Calculated properties

PET-OMAD-S (machine-learned potential) predicts that orthorhombic MgPSbSn (I2_12_12_1) has a bulk modulus of 44 GPa.
HSE03 gives hexagonal IrRh3 (P-6m2) a density of states within about 0.2 eV of the Fermi level of 1.322 states/eV per atom and a mean Fermi velocity of 4.316 10⁵ m/s.
mBEEF predicts that HfNb5 (Cmmm) has a calculated band gap of 0.00 eV.
PET-OMAD-S (machine-learned potential) predicts that tetragonal AlCu2GaTe4 (I-4) has a shear modulus (Hill average) of 21.85 GPa, a Young's modulus (Hill average) of 57.80 GPa, a highest zone-centre vibration of the computed cell of 297.4 cm⁻¹, an energy of mixing from CuAlTe2 and CuGaTe2 in the I-42d structure of 0.726 meV/atom, a Poisson's ratio (Hill average) of 0.323 and a longitudinal speed of sound in a polycrystal of 3.844 km/s.
r2SCAN predicts that In2SnI4 (C2/m) (at 1 GPa) has a volume of 38.1 Å³ per atom.
PBEsol gives Mn3Fe2 (P4/mmm) a net magnetic moment of 1.36 μB per atom.
r2SCAN predicts that tetragonal MoPt2W (P4/mmm) (constrained to the WMoRh2 lattice) has a density of states within about 0.2 eV of the Fermi level of 0.889 states/eV per atom, a mean Fermi velocity of 3.863 10⁵ m/s, a Drude plasma energy (mean over directions) of 6.347 eV, a Drude plasma energy (in the basal plane) of 6.702 eV, a Drude plasma energy (along c) of 5.570 eV and a resistivity times mean free path, ρλ (mean over directions) of 7.295 10⁻¹⁶ Ω m².
HSE06 predicts that Sr2CaAu (P4mm) has a calculated band gap of 0.00 eV.
PET-OMat-S (machine-learned potential) predicts that cubic MgTe (F-43m) (+1.6% (001) biaxial strain, out-of-plane dimension fixed) has an energy relative to the unstrained cell of 3.497 meV/atom and a mean in-plane stress, positive in tension of 1.054 GPa.
PBEsol predicts that orthorhombic Al4AuCa2Pt5 (Cmmm) ([001] axis strained uniaxially by -0.75%) has a longest distance from Au to its first shell of neighbours of 2.798 Å and a mean transverse strain of 0.231 %.
HSEsol gives delafossite AgInO2 (R-3m) a calculated smallest direct gap of 2.608 eV. Experiment gives it a smallest direct gap of 3.0 eV (3-layer polytype, powder, diffuse reflectance).
PBEsol gives rhombohedral O3SrZr (R3c) a lowest optical phonon at the zone centre (negative if imaginary) of -46.82 cm⁻¹.
SevenNet-l3i5 (machine-learned potential) predicts that tetragonal NbVW (I4mm) has a formation energy of -0.10 eV per atom.
HSE06 predicts that tetragonal Ba2Cu (I4/mmm) has a lowest optical phonon at the zone centre (negative if imaginary) of 47.83 cm⁻¹.
PBEsol predicts that tetragonal CoCuNi2 (P4/mmm) has a longitudinal speed of sound in a polycrystal of 6.100 km/s, a transverse speed of sound in a polycrystal of 3.281 km/s and an elastic Debye temperature of 496.5 K.
WC predicts that Sr2STe (R3m) (on the lattice of Ba2STe) has a calculated band gap of 1.50 eV.
PBEsol gives hexagonal LiPSr (P-6m2) a formation energy of -0.93 eV per atom.
PBEsol predicts that trigonal CuRhS2 (P-3m1) has a highest zone-centre vibration of the computed cell of 336.5 cm⁻¹.
HSE06+D3(BJ) gives orthorhombic STa6Te3 (Amm2) (uniaxial [010] strain of -3%, laterally clamped) a density of states within about 0.2 eV of the Fermi level of 0.450 states/eV per atom and a uniaxial stress, positive in tension of -9.903 GPa.
PBEsol gives tetragonal MoPd3 (I4/mmm) (remark: without LO-TO splitting) a highest zone-center phonon frequency of 226 cm⁻¹.
r2SCAN gives hexagonal CsO2Y (P6_3/mmc) (remark: without LO-TO splitting) a highest zone-center phonon frequency of 519 cm⁻¹.
PET-OMat-S (machine-learned potential) predicts that Hf3Si2 (P4/mbm) (+1% biaxial strain in the (001) plane, other dimensions held) has a lowest optical phonon at the zone centre (negative if imaginary) of 96.79 cm⁻¹.
BEEF-vdW gives 4H-SZn (P6_3mc) ([0001] axis strained uniaxially by +0.5%) an energy relative to the unstrained cell of 0.143 meV/atom and a uniaxial stress, positive in tension of 0.545 GPa.
r2SCAN+D4 predicts that orthorhombic Be2CdS2Se (Imm2) has a static dielectric constant of 8.8.
HSE06 predicts that K2YBiS4 (P2/m) (+1.5% uniaxial strain along [100]) (remark: without LO-TO splitting) has a highest zone-center phonon frequency of 266 cm⁻¹.
MACE-MPA-0 (machine-learned potential) gives ZrNbSn (I4/mmm) (+3% biaxial strain in the (110) plane, other dimensions held) a lowest optical phonon at the zone centre (negative if imaginary) of 72.54 cm⁻¹.
HSEsol gives tetragonal Ba4BiOP (I4mm) a lowest optical phonon at the zone centre (negative if imaginary) of 32.78 cm⁻¹.
r2SCAN predicts that GaAl3N4 (R3m) has a lattice constant a of 3.113 Å, a lattice constant c of 30.51 Å, a density of 4.023 g/cm³, a mean distance to the nearest neighbour of 1.894 Å, a shortest distance from Al to its first shell of neighbours of 1.880 Å and a longest distance from Al to its first shell of neighbours of 1.902 Å.
PET-OMat-S (machine-learned potential) predicts that orthorhombic BiMoN3 (Cmcm) (-3% (001) biaxial strain, out-of-plane dimension fixed) (remark: without LO-TO splitting) has a highest zone-center phonon frequency of 855 cm⁻¹.
LDA predicts that cubic CuFeInTi (F-43m) (remark: not the ground state) has a formation energy of -0.09 eV per atom.
PBEsol gives tetragonal AuNiSn (I4/mmm) (remark: without LO-TO splitting) a highest zone-center phonon frequency of 205 cm⁻¹.
rVV10 gives Nb2Mo2VCr3C4 (I4mm) a density of states within about 0.4 eV of the Fermi level of 0.651 states/eV per atom.